First-principles data

When Hf₂Pd₃Au₄ (No. 12) (ε_[010] = +0.8%, uniaxial) is calculated with HSE, the calculated electronic band gap is 0.00 eV. We ran HSE on ZnTiBr6 (R-3) and found that its calculated electronic band gap is 2.00 eV. When ZrSn₃Se₆Te₂ (No. 156) is calculated with r2SCAN+rVV10, the calculated electronic band gap is 0.00 eV. We ran PBEsol+SOC on A15 Mo₃Ge (No. 223) and found that its calculated electronic band gap is 0.00 eV. Experiment gives it a band gap of 0 eV (a metal, no gap). When TaMo (No. 12) is calculated with GGA-PBEsol, the calculated electronic band gap is 0.00 eV. When KBe2BO3F2 (R-3c) (+6.75% shear strain between [11-20] and [0001]) is calculated with HSE03, the calculated electronic band gap is 7.86 eV. When unstrained KBe2BO3F2 (R32) is measured, the optical gap is 9.7 eV (7 K, lowest). When Mg₂ZrTiPd₄Bi₄ (No. 82) is calculated with HSE, the calculated electronic band gap is 0.00 eV. When PbHgZnTe3 (I4mm) (at 2 GPa) is calculated with HSE, the calculated electronic band gap is 0.00 eV. We ran B1WC on C₂H₁₀BN (No. 14) (3 GPa) and found that its calculated electronic band gap is 7.76 eV. When NaHg₂GaS₄ (No. 121) (+2.25% biaxial (001) strain at constant perpendicular cell length) is calculated with HSE, the calculated electronic band gap is 1.54 eV. When Cr₃Hf₂Ta₃C₈ (No. 10) (ε_[001] = +4.5%, uniaxial) is calculated with PBEsol+DMFT, the calculated electronic band gap is 0.00 eV. We ran LDA on HOF (No. 19) and found that its calculated electronic band gap is 3.45 eV. We ran HSE on NaNCO (No. 160) (-2.4% (0001) biaxial strain) and found that its calculated electronic band gap is 5.92 eV. We ran PBEsol+D3 on C₁₀H₁₂N₂O₈S₂ (No. 2) (0.5 GPa) and found that its calculated electronic band gap is 3.34 eV. When CdI2-type SiS2 (P-3m1) (+6.75% shear strain between [0001] and [11-20]) is calculated with r²SCAN, the calculated electronic band gap is 1.61 eV. We ran HSE12s on Nb3Ru4In (R-3m) (-0.75% biaxial strain in the (0001) plane) and found that its calculated electronic band gap is 0.00 eV. We ran HSE on Mg₄HgPbSe₄Te₂ (No. 8) (-3% (010) biaxial strain) and found that its calculated electronic band gap is 1.69 eV. When ZrIr₂Pd (No. 123) is calculated with r²SCAN, the calculated electronic band gap is 0.00 eV. When PbHgZn₂Se₄ (No. 156) is calculated with HSE, the calculated electronic band gap is 1.51 eV. When NiBiF5 (C2/c) (spins up-down-up-down) is calculated with GGA-PBEsol, the calculated electronic band gap is 1.26 eV. When Zr2PdSi2 (Immm) (+1% uniaxial strain along [010]) is calculated with PBEsol+DMFT, the calculated electronic band gap is 0.00 eV. We ran evGW@r2SCAN on SrAg₂GeS₂Se₂ (No. 1) (-2% (010) biaxial strain) and found that its calculated electronic band gap is 1.35 eV. We ran HSE on brannerite-type ZnV2O6 (C2/m) (-3% biaxial strain in the (010) plane) and found that its calculated electronic band gap is 3.48 eV. In experiments on unstrained ZnV2O6 (C2/m), the band gap is 2.09 eV (powder, diffuse reflectance). We ran GGA-PBEsol on Co₆AlGa (No. 123) (+1.5% biaxial (110) strain at constant perpendicular cell length) and found that its calculated electronic band gap is 0.00 eV.